Q: What does r2SCAN+rVV10 give for InVTe<sub>3</sub> (space group C2/m)?
A: The E<sub>form</sub> is -0.41 eV/atom.

Task: estimate the DFT (r2SCAN) result for the (110) surface of CeSm2Ru2 (space group C2/c) (remark: perhaps lowered by a distortion).
Answer: surface energy σ 1.15 J/m²

Task: estimate the r2SCAN+rVV10 result for AlSn<sub>2</sub>Se<sub>5</sub>F (space group Cm).
Answer: density 5.01 g cm⁻³, E<sub>compound</sub> − E<sub>competing</sub> phases 57 meV atom⁻¹, E<sub>coh</sub> per atom 3.79 eV/atom and N(E<sub>F</sub>) 0.07 per eV per atom

Task: estimate the DFT (r2SCAN) result for TbZrVO<sub>6</sub> (space group P2/c).
Answer: E<sub>form</sub> -3.42 eV/atom

Task: estimate the r2SCAN+rVV10 result for the (210) facet of AsTeBr (space group F-43m).
Answer: surface energy σ 0.24 J/m²

Q: What does DFT (r2SCAN) give for MoIrAl<sub>3</sub> (space group Cmcm)?
A: The E<sub>form</sub> is -0.50 eV/atom.

Q: What does DFT (r2SCAN) give for La<sub>3</sub>NiO<sub>4</sub> (space group P-3m1)?
A: The density is 6.76 g cm⁻³, the E<sub>compound</sub> − E<sub>competing</sub> phases is 33 meV atom⁻¹, the E<sub>coh</sub> per atom is 6.56 eV/atom and the N(E<sub>F</sub>) is 0.11 per eV per atom.

Task: estimate the DFT (r2SCAN) result for Y<sub>2</sub>MgO<sub>4</sub> (space group Pbca).
Answer: net magnetization 0.00 μB per atom

Q: What does r2SCAN+U give for γ-manganese oxyhydroxide (space group P2<sub>1</sub>/c)?
A: The spin polarisation of the current along its most favourable direction is 0.00 %, the maximum altermagnetic spin splitting is 0.00 eV, the average altermagnetic (AM) splitting of opposite-spin bands is 0.000 eV and the energy by which the lowest altermagnetic ordering is favored over its best non-AM competitor is -43.3 meV per magnetic atom.

Q: What does DFT (r2SCAN) give for BeAlAsTe (space group R3m)?
A: The shear modulus G is 43 GPa and the Young's modulus is 106 GPa.

Q: What does DFT (r2SCAN) give for Sc<sub>2</sub>HfSi (space group I-4)?
A: The E<sub>form</sub> is -0.47 eV/atom.

Task: estimate the DFT (r2SCAN) result for Sc<sub>2</sub>NbO<sub>5</sub> (space group Pmmn).
Answer: net magnetization 0.00 μB per atom

Task: estimate the DFT (r2SCAN) result for Mn2BiTe (space group Pnma).
Answer: compression modulus 40 GPa

Q: What does hybrid DFT (HSE06) give for La<sub>2</sub>CuTi<sub>2</sub>O<sub>8</sub> (space group Cmmm)?
A: The maximum atomic magnetic moment μ<sub>max</sub> is 0.69 μ_B, the J<sub>s</sub> is 0.00 T and the FM stabilisation energy against the most favourable competing order is -160 meV per magnetic atom.

Q: What does r2SCAN+rVV10 give for KNaBi<sub>4</sub>V<sub>2</sub>O<sub>12</sub> (space group P1)?
A: The shear modulus G is 21 GPa and the Young's modulus is 54 GPa.

Task: estimate the DFT (PBEsol) result for the (111) facet of Ca<sub>2</sub>CuNiN<sub>2</sub> (space group P4<sub>2</sub>/mnm).
Answer: surface energy σ 1.30 J/m²

Task: estimate the DFT (r2SCAN) result for CsNiO<sub>2</sub> (space group I-42d).
Answer: E<sub>form</sub> -1.23 eV/atom

Task: estimate the DFT (r2SCAN) result for CuGa<sub>3</sub>O<sub>6</sub> (space group C2/m).
Answer: computed minimum direct band gap 1.01 eV

Q: What does DFT (r2SCAN) give for Fe<sub>4</sub>Be<sub>21</sub>B<sub>3</sub> (space group R-3m) (remark: the magnetic order is undecided)?
A: The maximum atomic magnetic moment μ<sub>max</sub> is 2.45 μ_B, the J<sub>s</sub> is 0.19 T, the magnitude of the spin polarization at the Fermi level is 42 % and the FM stabilisation energy against the most favourable competing order is 0.0 meV per magnetic atom.

Task: estimate the DFT (r2SCAN) result for Ni<sub>2</sub>B (dinickel boride) (space group Fm-3m).
Answer: compression modulus 249 GPa
When Ni2B (I4/mcm) is measured, the bulk modulus is 236.8 GPa (powder, high-pressure X-ray diffraction).

Q: What does DFT (r2SCAN) give for U<sub>2</sub>Co<sub>3</sub>Al (space group R-3m)?
A: The shear modulus G is 56 GPa and the Young's modulus is 151 GPa.

Q: What does r2SCAN+rVV10 give for Mn<sub>2</sub>Au<sub>3</sub>Sb<sub>3</sub> (space group Imm2)?
A: The cell volume per atom is 23.4 A^3/atom.

Task: estimate the r2SCAN+U result for FeScTaO5 (space group P21).
Answer: FM stabilisation energy against the most favourable competing order -1.6 meV per magnetic atom

Q: What does HSE06+D3 give for Bi<sub>2</sub>ZnFeTe<sub>5</sub> (space group P-3m1)?
A: The E<sub>form</sub> is -0.31 eV/atom.